DFT results

RhGe4 (space group #152), (10-10) facet, 14.3 Å film; PBEsol; work function Φ: 4.51 eV
MgPd5Zn2 (space group #139); BEEF-vdW (remark: doubtful: it includes the strain energy of another functional's geometry); formation energy from the elements: -0.53 eV atom⁻¹
NaMgSb (space group #129); HSE06; computed largest gap near E_F: 1.597 eV; computed ε(lowest unoccupied) − ε(highest occupied): 1.597 eV
Y5C (space group #166), neutral vacant C site (Va(C)), 24-atom cell; r2SCAN; N(E) within ~0.4 eV of E_F: 1.288 states/eV per atom
IrRh3 (space group #47), (110) facet, 4.4 Å film; r2SCAN; γ_surf: 2.32 J/m^2
NbPtGe (space group #62); MS-B86bl; volume: 15.8 Å³/atom
Ca3Cu4Ga4 (space group I-43m), (100) surface, 11.2 Å film; HISS; N(E) within ~0.2 eV of E_F: 0.492 states/eV per atom
BaAu (space group #62), (100) facet, 12.4 Å film; PBEsol; N(E) within ~0.2 eV of E_F: 0.771 states/eV per atom
FeNb2S6 (space group #8); HSE06+D3; volume: 18.1 Å³/atom
TiSnS3Se, two-dimensional crystal; HSE06; computed largest gap near E_F: 0.463 eV; computed ε(lowest unoccupied) − ε(highest occupied): 0.463 eV
Ti4Co7Ge3Si3 (space group R3m), Cu substituting for Co (12-fold site), 1 in 14; PBEsol; substitution energy E_sub: 1.08 eV
La4Ni3Pt3Mn2Si8 (space group #5); SevenNet-l3i5 (machine-learned potential); formation energy from the elements: -0.88 eV atom⁻¹
BaScCuTe3 (space group #63); r2SCAN; lattice parameter along the a axis: 4.341 Å; cell parameter along the b axis: 14.80 Å; c lattice constant: 11.05 Å
Hf3Ru2Pd, (101) slab, about 12 Å thick ({310} on the underlying cubic axes), with Fe for the outermost Ru; r2SCAN; N(E) within ~0.2 eV of E_F: 0.642 states/eV per atom; degree of spin polarisation around E_F: 5.39 %; highest spin magnetic moment among all atomic sites: 2.803 Bohr magnetons
BaMnCO3F2 (space group #176); r2SCAN; lattice parameter along the a axis: 4.915 Å; c lattice constant: 9.832 Å; vs observed: a = 4.912, c = 9.919 Å (diffraction)
BaSnPbTe3 (space group #12); PET-MAD-S 1.6 (machine-learned potential); Hill shear modulus: 20.07 GPa; E_VRH: 50.80 GPa; highest Γ-point phonon frequency of the simulation cell: 122.6 cm⁻¹; formation energy referenced to the P-3m1 phases of BaPb2Te3 and BaSn2Te3: 2.137 meV/atom; ν (Hill average): 0.266; aggregate compressional wave velocity V_P: 3.150 km s⁻¹
Nb3N2 (space group #167), (10-11) facet, 6.5 Å film; HISS (remark: doubtful: it includes the strain energy of another functional's geometry); γ_surf: 2.63 J/m^2
Rh2ZnIn2 (space group #127), (100) facet, 6.5 Å film; r2SCAN; average nearest-neighbor distance ⟨d_NN⟩: 2.579 Å; separation of the film's two opposite outermost atomic planes: 5.335 Å; min. internuclear distance: 2.492 Å
AuZn (space group #198), (001) facet, 7.5 Å film; PBEsol (remark: doubtful); N(E) within ~0.2 eV of E_F: 0.272 states/eV per atom
LiSrCrF6 (space group P312), neutral H interstitial, 27-atom cell, from the pure elements; PBEsol; energy of formation: 2.04 eV
Fe6NiGaN2 (space group #225), neutral Ni on the Ga site (Ni(Ga)), 40-atom cell, from the pure elements; PBEsol; energy of formation: 1.04 eV
Ga7AlN6As2 (space group #156), Zn replacing Ga (Zn(Ga)) (site 4 of 7), 1 in 21; PBEsol; substitution energy E_sub: -0.67 eV
NbSn2TeS3Se2 (space group Cm); MACE-MPA-0 (machine-learned potential) (remark: doubtful: it includes the strain energy of another functional's geometry); formation energy referenced to the C2/m phases of NbSn2S4Se2 and NbSn2Te4Se2: 18.79 meV/atom
MgRuGa (space group #38), (100) facet, 6.3 Å film; HISS; N(E) within ~0.2 eV of E_F: 0.490 states/eV per atom